DFT results

Q: What does r2SCAN+rVV10 give for KPb4(AsO4)3 in P63, No. 173?
A: The calculated band gap is 3.75 eV.

Task: estimate the HSE06 result for ordered W0.5Mo0.5S2 in Pmma, No. 51.
Answer: calculated band gap 1.42 eV
As measured, W0.5Mo0.5S2 (alloy, P63/mmc) has a band gap of 1.4 eV (photoluminescence at ambient conditions).

Q: What does HSE06 give for Ag2Au4In3Ga3O12 in C2/m?
A: The calculated band gap is 1.31 eV.

Task: estimate the HSE06 result for wurtzite MgSe in P63mc.
Answer: calculated band gap 3.68 eV
In the lab, MgSe (zinc blende, F-43m) shows a band gap of 4.05 eV (300 K).

Q: What does LDA give for LuCu4Ag in F-43m, No. 216?
A: The calculated band gap is 0.00 eV.

Q: What does HSE06 give for ZnInO(PO4) in C2/c?
A: The calculated band gap is 4.67 eV.

Q: What does HSE06 give for Rb8Zn4Ge4O15(O2) in P21, No. 4?
A: The calculated band gap is 4.44 eV.

Q: What does HSE06 give for Cs2Ba2SrO4 in C2/m, No. 12?
A: The calculated band gap is 2.51 eV.